Computed values

YInSe3 in R3c, rhombohedral, neutral vacancy on the Y sublattice, 30-atom simulation cell
functional: HSE06
calculated width of the largest electronic gap close to E_F: 1.036 eV
calculated ε(lowest unoccupied) − ε(highest occupied): 1.036 eV
total spin moment per cell: 1 Bohr magnetons
largest local spin magnetic moment μ_spin: 0.313 Bohr magnetons

AgNCO in R-3, rhombohedral
functional: GW (G0W0 from r2SCAN)
calculated width of the largest electronic gap close to E_F: 4.908 eV
calculated ε(lowest unoccupied) − ε(highest occupied): 4.908 eV

ordered Mg0.5Zn0.5S in I-42d, tetragonal
functional: evGW0@r2SCAN
calculated width of the largest electronic gap close to E_F: 4.385 eV
calculated ε(lowest unoccupied) − ε(highest occupied): 4.385 eV

ilmenite-type magnesium metasilicate, Hf atom occupying a Mg lattice site, sublattice concentration 1/14
functional: HSE06
calculated width of the largest electronic gap close to E_F: 6.489 eV
calculated ε(lowest unoccupied) − ε(highest occupied): 1.258 eV
total spin moment per cell: 2 Bohr magnetons
lab value: undoped MgSiO3 (enstatite, Pbca): band gap 8.8 eV (300 K, normal-incidence specular reflectance)

barium manganese niobate (Ba3MnNb2O9) in P-3m1, trigonal
functional: HSE06
calculated width of the largest electronic gap close to E_F: 2.654 eV
calculated ε(lowest unoccupied) − ε(highest occupied): 2.654 eV
largest local spin magnetic moment μ_spin: 4.552 Bohr magnetons
lab value: ordered moment 4.91 μB (for Mn, 1.5 K, neutron powder diffraction)

Mg15PTe16 in R3m, rhombohedral
functional: HSE06
calculated width of the largest electronic gap close to E_F: 1.310 eV
calculated ε(lowest unoccupied) − ε(highest occupied): 1.310 eV
largest local spin magnetic moment μ_spin: 0.486 Bohr magnetons

In5AlP5As in Cm, monoclinic, neutral interstitial O atom, 36-atom simulation cell
functional: MS2
calculated width of the largest electronic gap close to E_F: 1.210 eV
calculated ε(lowest unoccupied) − ε(highest occupied): 1.210 eV

zircon-type lutetium orthovanadate in I41/amd, tetragonal, Al atom occupying a vanadium lattice site, sublattice concentration 1/6
functional: DD-PBE0
calculated width of the largest electronic gap close to E_F: 2.858 eV
calculated ε(lowest unoccupied) − ε(highest occupied): 0.000 eV
total spin moment per cell: 2 Bohr magnetons
largest local spin magnetic moment μ_spin: 0.396 Bohr magnetons
lab value: undoped LuVO4 (I41/amd): band gap 3.79 eV (normal-incidence reflectance maximum)

Al2Ge2O7 in P21/m, monoclinic, Si atom occupying a Ge lattice site (site 1 of 2), sublattice concentration 1/8
functional: HSE06
calculated width of the largest electronic gap close to E_F: 5.105 eV
calculated ε(lowest unoccupied) − ε(highest occupied): 5.105 eV

Hf2TiGeO8 in Pmmm, orthorhombic, neutral vacancy on the Hf sublattice (site 1 of 2), 36-atom simulation cell
functional: mBEEF
remark: doubtful
calculated width of the largest electronic gap close to E_F: 1.214 eV

YScInN3 in Pmmn
functional: r2SCAN+rVV10
calculated width of the largest electronic gap close to E_F: 1.609 eV
calculated ε(lowest unoccupied) − ε(highest occupied): 1.609 eV

RaO in Fm-3m, La substituting for Ra, 1 in 16
functional: HSE06
calculated width of the largest electronic gap close to E_F: 3.061 eV
calculated ε(lowest unoccupied) − ε(highest occupied): 0.000 eV